Calculated properties

Formula	Space group	System	observed	Theory	Result
yttrium niobate (YNbO₄)	P4̄m2	-	YNbO4 (C2/c): optical gap 4.4 eV (at an unstated temperature, from Tauc plots of transmittance, on a single crystal)	optB88-vdW	calculated bandgap energy 1.6 eV
B20 CoSi	P213	-0.5% biaxial strain in the (001) plane	-	DFT (PBE)	V/N 11 A^3/atom